DFT results

We ran LDA on Li2SiWO6 [R-3] (R-3 order with 100% unlike pairs) and found that its calculated energy gap is 2.76 eV.

We ran WC on Ag3AsO4 [P-43n, cubic] (-3% biaxial (001) strain at constant perpendicular cell length) and found that its calculated energy gap is 0.00 eV. Experimentally, unstrained Ag3AsO4 (P-43n) has a band gap of 1.6 eV (powder).

We ran revTPSS on Ba2TlNbO6 [R-3, rhombohedral] and found that its calculated energy gap is 2.46 eV.

We ran HSE12 on Cu2CdSiSe2Te2 [C2, monoclinic] (in the Cu2CdSiS2Te2 lattice) and found that its calculated energy gap is 1.93 eV.